Simulation summary

crystal; space group; functional; mean atomic volume [Å³ per atom]; experimental value
Tl2SnTe5; #140; r²SCAN; 34.8; -
NdMnPdGe2; #119; r²SCAN; 18.9; -
Ta2Se; P4/nmm; rev-vdW-DF2; 18.9; volume = 18.67 Å³/atom (diffraction)
florenskyite (TiFeP); -; GGA-PBEsol; 11.9; -
BaAgSb; #194; GGA-PBE; 32.2; volume = 30.99 Å³/atom (diffraction)
Cs3AuO2; Ibam; r²SCAN; 29.8; Cs3AuO2 (P21/c): volume = 28.83 Å³/atom (diffraction)
Hf2Ir5Cu; #139; GGA-PBE; 15.4; -
NbMn6Ir6; #63; r²SCAN; 14.4; -
BeZnSi2As4; I-42m; r²SCAN; 20.1; -
CaMgGe; Pnma; GGA-PBE; 23.5; -
Gd2O3; #167; GGA-PBE; 15.6; Gd2O3 (Ia-3): volume = 15.70 Å³/atom (diffraction)
LiI; #156; HSE; 32.6; LiI (Fm-3m): volume = 27.00 Å³/atom (diffraction)
Os2VGa; #225; GGA-PBE; 13.9; -
BaSb2O6; #162; r²SCAN; 15.8; volume = 15.59 Å³/atom (294 K, diffraction)
TlBr3; I4132; r²SCAN+rVV10; 43.0; -
TiVNi6; #194; r²SCAN; 11.2; -
ScTi8Cl18; #10; r²SCAN+U+rVV10; 22.9; -
Cs2Ta3I5Br4; #12; rev-vdW-DF2; 36.2; -
Cu2ZnSiS4; Pmn21; r²SCAN; 17.9; volume = 18.26 Å³/atom (296 K, diffraction)
T′-La2PdO4; #139; r²SCAN; 14.8; volume = 14.82 Å³/atom (diffraction)
AgCd(CO3)F; #188; r²SCAN; 13.2; -
Cs2CuBi; #63; HSEsol; 40.7; -
BaAg2TiS4; #121; r²SCAN; 24.1; -
ThTe3; P21/m; rev-vdW-DF2; 35.1; -